Task: estimate the SevenNet-l3i5 (machine-learned potential) result for hexagonal Cu3PdSi2Zr3 (space group P-62m).
Answer: volume per atom 16.0 Å^3/atom

Q: What does PET-MAD-S 1.6+D3(BJ) (machine-learned potential) give for monoclinic AlN2Sc (space group Cm)?
A: The volume per atom is 9.7 Å^3/atom.

Q: What does PBE give for tetragonal HfO6Sr2Ti (space group P4/mmm)?
A: The volume per atom is 13.2 Å^3/atom.

Q: What does LDA give for monoclinic Ba2BiO6Pb (space group C2/m)?
A: The volume per atom is 15.5 Å^3/atom.

Task: estimate the PET-OMat-S (machine-learned potential) result for beta-silicon nitride (space group P63/m).
Answer: volume per atom 10.6 Å^3/atom
Experimentally, it has a volume of 10.39 Å³/atom (200 K, diffraction).

Task: estimate the PBEsol result for β-PtI2 (space group P21/c).
Answer: volume per atom 31.7 Å^3/atom

Task: estimate the rev-vdW-DF2 result for monoclinic S2Se2TaZr (space group Pm).
Answer: volume per atom 21.9 Å^3/atom

Task: estimate the PET-OMAD-S (machine-learned potential) result for TiB (space group Pnma).
Answer: volume per atom 10.4 Å^3/atom
In experiments on it, the volume is 10.67 Å³/atom (diffraction).

Q: What does PBE give for ε-TiH2 (space group I4/mmm)?
A: The volume per atom is 7.2 Å^3/atom.
Experiment gives TiH2 (I4/mmm) a volume of 7.25 Å³/atom (diffraction).

Task: estimate the MACE-MPA-0 (machine-learned potential) result for monoclinic Al4Ga (space group C2/m).
Answer: volume per atom 16.7 Å^3/atom

Q: What does r²SCAN give for orthorhombic AlAs2Ga4Sb3 (space group Imm2)?
A: The volume per atom is 26.4 Å^3/atom.

Q: What does r²SCAN give for cubic CeHf3O8 (space group Pm-3m)?
A: The volume per atom is 11.3 Å^3/atom.

Task: estimate the MACE-MPA-0 (machine-learned potential) result for orthorhombic HfO9Sr3Ta2 (space group Cmmm).
Answer: volume per atom 13.7 Å^3/atom

Task: estimate the PBE result for Fe2CoNi (space group P4/mmm).
Answer: volume per atom 11.5 Å^3/atom

Task: estimate the PBEsol result for orthorhombic GeNiPd (space group Pmn21).
Answer: volume per atom 13.1 Å^3/atom

Task: estimate the rev-vdW-DF2 result for monoclinic GeSeSnTe (space group Pm).
Answer: volume per atom 27.8 Å^3/atom

Task: estimate the PET-OMAD-S (machine-learned potential) result for monoclinic GeSi5Sn2 (space group Cm).
Answer: volume per atom 23.6 Å^3/atom

Q: What does LAK give for trigonal Al3Ir2Rh (space group P-3m1)?
A: The volume per atom is 13.6 Å^3/atom.

Q: What does PBE give for tetragonal LiN2P (space group I-42d)?
A: The volume per atom is 9.5 Å^3/atom.
Experimentally, it has a volume of 9.31 Å³/atom (diffraction).

Q: What does GFN1-xTB (tight binding) give for orthorhombic Al2As3Ga (space group Imm2)?
A: The volume per atom is 22.4 Å^3/atom.

Q: What does PBE+D3(BJ) give for Pt2STe (space group R3m)?
A: The volume per atom is 19.6 Å^3/atom.

Q: What does MACE-MPA-0 (machine-learned potential) give for orthorhombic B4ScY (space group Pmmm)?
A: The volume per atom is 10.9 Å^3/atom.

Q: What does GFN1-xTB (tight binding) give for monoclinic HfN4Si2 (space group P21/m)?
A: The volume per atom is 12.8 Å^3/atom.

Q: What does PBEsol give for LaSi2TaO8 (space group I-4m2)?
A: The volume per atom is 11.8 Å^3/atom.